1. IKMgNiO6 (P312), biaxial ε_∥ = +1.2%, (0001) plane: r²SCAN largest on-site spin moment 1.652 μB, strain-induced change in total energy 3.167 meV per atom, mean in-plane stress σ_∥ (positive = tensile) 3.076 GPa
2. alpha-silver orthovanadate, biaxial ε_∥ = +3%, (001) plane: GGA-PBE cell volume per atom 15.4 Å^3/atom; vs experimental value: unstrained Ag3VO4 (C2/c): volume 14.58 Å³/atom (100 K, diffraction)
3. ilmenite cadmium metastannate (R-3): GGA-PBE electron effective mass 0.16 mₑ
4. Al2GaO6Sc (R3), biaxial ε_∥ = -1%, (0001) plane: GGA-PBEsol cell volume per atom 9.4 Å^3/atom
5. VHI (P63/mmc): SevenNet-0 (machine-learned potential) cell volume per atom 23.2 Å^3/atom
6. As2FeMo (Pmn2_1): GGA-PBE lattice parameter along the a axis 3.348 angstrom, b 5.810 angstrom, unit cell dimension c 6.343 angstrom, ρ 8.120 g/cm3, average nearest-neighbour interatomic distance 2.465 angstrom, minimum first-shell distance around Mo 2.458 angstrom
7. EuSe4SiZn (Ama2): PET-OMat-S (machine-learned potential) G_VRH 17.54 GPa, Hill-averaged Young's modulus 44.17 GPa
8. B2 RuAl (Pm-3m), -4.5% uniaxial strain along [001]: r²SCAN lowest zone-centre optic mode frequency (negative when imaginary) 326.8 1/cm
9. AlHf (P-6m2), in the TiAl lattice: PET-OMat-S (machine-learned potential) (remark: without LO-TO splitting) highest phonon wavenumber at q = 0 (without LO–TO splitting) 395 1/cm
10. AlInN2 (P3m1): GGA-PBE (remark: without LO-TO splitting) highest phonon wavenumber at q = 0 (without LO–TO splitting) 693 1/cm
11. HfZrC2 (P4/mmm): DFT-LDA formation energy per atom -0.99 eV atom⁻¹
12. SnSi5 (P3m1): DFT-LDA (remark: without LO-TO splitting) highest phonon wavenumber at q = 0 (without LO–TO splitting) 492 1/cm
13. CdHgBe2Te4 (P3m1): GGA-PBE formation energy per atom -0.25 eV atom⁻¹
14. GdIn2Ni9 (P4/mbm): PBE+U formation energy per atom -0.21 eV atom⁻¹
15. ReS4V (P-6m2): DFT-LDA density of states within about 0.2 eV of the Fermi energy 0.800 states/eV per atom
16. orthorhombic platinum monogermanide: GGA-PBEsol lowest zone-centre optic mode frequency (negative when imaginary) 48.41 1/cm
17. Cd5Hg3S7Se (R3m): LAK (remark: doubtful: it includes the strain energy of another functional's geometry) formation energy per atom -0.60 eV atom⁻¹
18. GeSi (Pm), -3% [001] uniaxial strain: GFN1-xTB (tight binding) strain-induced change in total energy 6.939 meV per atom, uniaxial tensile stress (negative in compression) -3.164 GPa
19. Cl6CsHfRb (F-43m): r²SCAN (remark: doubtful) harmonic mean of the directional hole effective masses 2.198 mₑ
20. AlGaInSb3 (Cm), starting from monoclinic Cm structure 2: GGA-PBEsol formation energy per atom -0.09 eV atom⁻¹
21. CdO6Sn4Zn (Cm), ε_biax = +1.5% in the (010) plane, all other strains zero: PBEsol+D3 computed bandgap 0.92 eV
22. BST 50/50 (P4/mmm), +1% [001] uniaxial strain: DFT-LDA (remark: doubtful) harmonic mean of the directional hole effective masses 1.141 mₑ
23. Mn3MoZn4 (P4/mmm): GGA-PBEsol total magnetic moment per atom 1.16 μ_B/atom
24. wurtzite lithium iodide: PET-MAD-S 1.6 (machine-learned potential) (remark: without LO-TO splitting) highest phonon wavenumber at q = 0 (without LO–TO splitting) 310 1/cm; vs experimental value: LiI (Fm-3m): highest zone-centre phonon 144 cm⁻¹ (film, far-infrared transmission)